Task: estimate the HSE result for NaLaTi2O6 in R3.
Answer: computed minimum direct energy gap 3.93 eV

Task: estimate the r²SCAN+rVV10 result for TlBiSF2 in P3m1.
Answer: computed minimum direct energy gap 2.47 eV

Task: estimate the r²SCAN+rVV10 result for Cd(OH)Br in C2/m.
Answer: computed minimum direct energy gap 3.08 eV

Measurements on LuAgSe2 (orthorhombic, AgErSe2 type, P212121) find a density of 7.64 g/cm³ (X-ray density).
Task: estimate the HSE result for LuAgSe2 in P3m1.
Answer: computed minimum direct energy gap 2.46 eV and mass density 7.08 g/cm3

Task: estimate the r²SCAN result for Suzuki-type Li6MgCl8 in Fm-3m.
Answer: computed minimum direct energy gap 6.96 eV

Task: estimate the HSE result for Ag4CuI4Br in I4.
Answer: computed minimum direct energy gap 2.13 eV

Task: estimate the HSE result for MgH2 in R3.
Answer: computed minimum direct energy gap 5.28 eV

Task: estimate the HSE result for BaGe(AsO4)2 in C2/m.
Answer: computed minimum direct energy gap 5.17 eV

In experiments on Sr2Nb2O7 (layered perovskite, Cmc21), the band gap is 3.9 eV.
Q: What does r²SCAN give for Sr2Nb2O7 in P2_1?
A: The computed minimum direct energy gap is 3.31 eV.

Task: estimate the HSE06+D3 result for TaOBr3 in Immm.
Answer: computed minimum direct energy gap 3.17 eV, mass density 5.50 g/cm3 and energy above the lowest-energy combination of other phases 14 meV/atom

Task: estimate the HSE result for MgCuAl3Sb4 in P-43m.
Answer: computed minimum direct energy gap 0.39 eV

Task: estimate the HSE result for La2GeI2 in R-3m.
Answer: computed minimum direct energy gap 0.79 eV

Q: What does HSE give for Al4Si4C7 in R-3m?
A: The computed minimum direct energy gap is 2.36 eV.

Task: estimate the HSE result for FeZrTe in F-43m.
Answer: computed minimum direct energy gap 2.54 eV

Q: What does HSE give for Rb3KPd2O4 in Pmm2?
A: The computed minimum direct energy gap is 3.22 eV.

When GeP (C2/m) is measured, the band gap is 0.9 eV.
Task: estimate the HSE result for GeP in P6_3/mmc.
Answer: computed minimum direct energy gap 1.86 eV